Calculated properties

1. cubic MnCo$_3$ (Pm$\bar{3}$m), with the lattice vectors of TiCo$_3$: DFT-PBEsol density of states within about 0.2 eV of the Fermi level 1.750 states/eV per atom, mean Fermi velocity 2.282 10⁵ m/s, spin polarisation near the Fermi level -10.75 %, largest spin moment on one atom 2.515 μB [experiment: unstrained Co0.75Mn0.25 (alloy, Fm-3m): ordered moment = 0.6 μB (for Co, average moment)]
2. tetragonal ordered Si$_{0.5}$Ge$_{0.5}$ (I$\bar{4}$m2): GFN1-xTB (tight binding) density of states within about 0.2 eV of the Fermi level 0.441 states/eV per atom, mean Fermi velocity 10.27 10⁵ m/s